{"formula": "orthorhombic CuPtS2", "sg": "Pmna, orthorhombic", "xc": "r²SCAN", "44 component of the elastic stiffness tensor in Voigt notation [GPa]": 58.4, "55 component of the elastic stiffness tensor in Voigt notation [GPa]": 14.6, "66 component of the elastic stiffness tensor in Voigt notation [GPa]": 11.4}
{"formula": "tetragonal MnIr3", "sg": "I4/mmm, tetragonal", "xc": "r²SCAN", "shear modulus [GPa]": 168, "Young modulus [GPa]": 422, "Poisson coefficient": 0.25, "crystallographic density D_x [g/cm³]": 18.8, "bulk modulus under hydrostatic loading [GPa]": 286, "universal anisotropy index A^U": 0.35}
{"formula": "monoclinic Pb2Pd(SeO3)2Cl2", "sg": "P21/c, monoclinic", "observed": "band gap = 1.96 eV (powder, diffuse reflectance absorption edge)", "xc": "HSE", "theoretical direct band gap [eV]": 3.26, "theoretical band gap including spin-orbit coupling [eV]": 2.96, "theoretical E_g^dir (with SOC) [eV]": 3.21}
{"formula": "tetragonal In2CrCl4", "sg": "I4/mmm, tetragonal", "xc": "r2SCAN+U+rVV10", "saturation magnetic polarisation J_s [T]": 0.25, "spin polarization of the density of states at the Fermi level [%]": 100}